DFT results

## Cu2SnO2 in #15
SG4 results
remark: doubtful: the gap is so narrow that the bands may be inverted
hole effective mass (harmonic mean over directions): 0.799 m_e

## Cs2MoBr6 in #225
DFT-r2SCAN results
average DOS within approximately ±0.2 eV of the Fermi level: 0.712 states/eV per atom
spin polarisation in the vicinity of the Fermi level: 100 %
maximum local spin moment: 1.809 μ_B

## Y4ZnGa3 in P4/mmm
BLYP results
average DOS within approximately ±0.2 eV of the Fermi level: 0.598 states/eV per atom

## Pb2SnS2Te in #164, +2.4% uniaxial strain along [0001], other dimensions held
DFT-r2SCAN results
E_strained − E_unstrained: 3.670 meV atom⁻¹
longitudinal stress in uniaxial tension (+) or compression (−): 1.754 GPa

## Cr3Si-type Mo3Sn, +1.6% biaxial strain in the (110) plane, other dimensions held
PET-MAD-S 1.6 (machine-learned potential) results
remark: without LO-TO splitting
ω_max(Γ): 224 cm^-1

## BaCaTe2 in R-3m
optB88-vdW results
formation energy per atom: -1.89 eV atom⁻¹

## Ir4Ni in #87
PET-OMat-S (machine-learned potential) results
formation energy per atom: -0.01 eV atom⁻¹

## Ba2LaRuO6 in #2, +1% biaxial strain in the (100) plane
MACE-MPA-0+D3(BJ) (machine-learned potential) results
remark: not the ground state
E_strained − E_unstrained: 1.721 meV atom⁻¹
average in-plane stress (tensile positive): 1.736 GPa

## NaCl-type CdS, +1.5% uniaxial strain along [001]
PET-OMAD-S (machine-learned potential) results
softest optical mode frequency at q = 0 (negative if unstable): 111.3 cm^-1

## Sr2AuP in #166
M06-SX results
calculated direct gap Eg,dir: 1.070 eV
hole effective mass (harmonic mean over directions): 0.689 m_e

## ZrPt2Se5Te in #8
evGW@r²SCAN results
calculated direct gap Eg,dir: 1.263 eV

## CuS in #216
SCAN+rVV10 results
volume: 16.9 Å³ per atom
experiment: CuS (P63/mmc): volume = 17.01 Å³/atom (diffraction)

## RbKCdO2 in #107
DFT-PBEsol results
bulk modulus B: 30 GPa

## CaZn2Ga3 in P6/mmm
DFT-HSE06 results
remark: without LO-TO splitting
ω_max(Γ): 218 cm^-1

## Ni4ZnCuAl2 in #65
DFT-r2SCAN results
remark: without LO-TO splitting
ω_max(Γ): 354 cm^-1

## TiCo2Ge in I4/mmm
SOGGA11 results
average DOS within approximately ±0.4 eV of the Fermi level: 0.604 states/eV per atom
spin polarisation in the vicinity of the Fermi level: -5.71 %
maximum local spin moment: 1.014 μ_B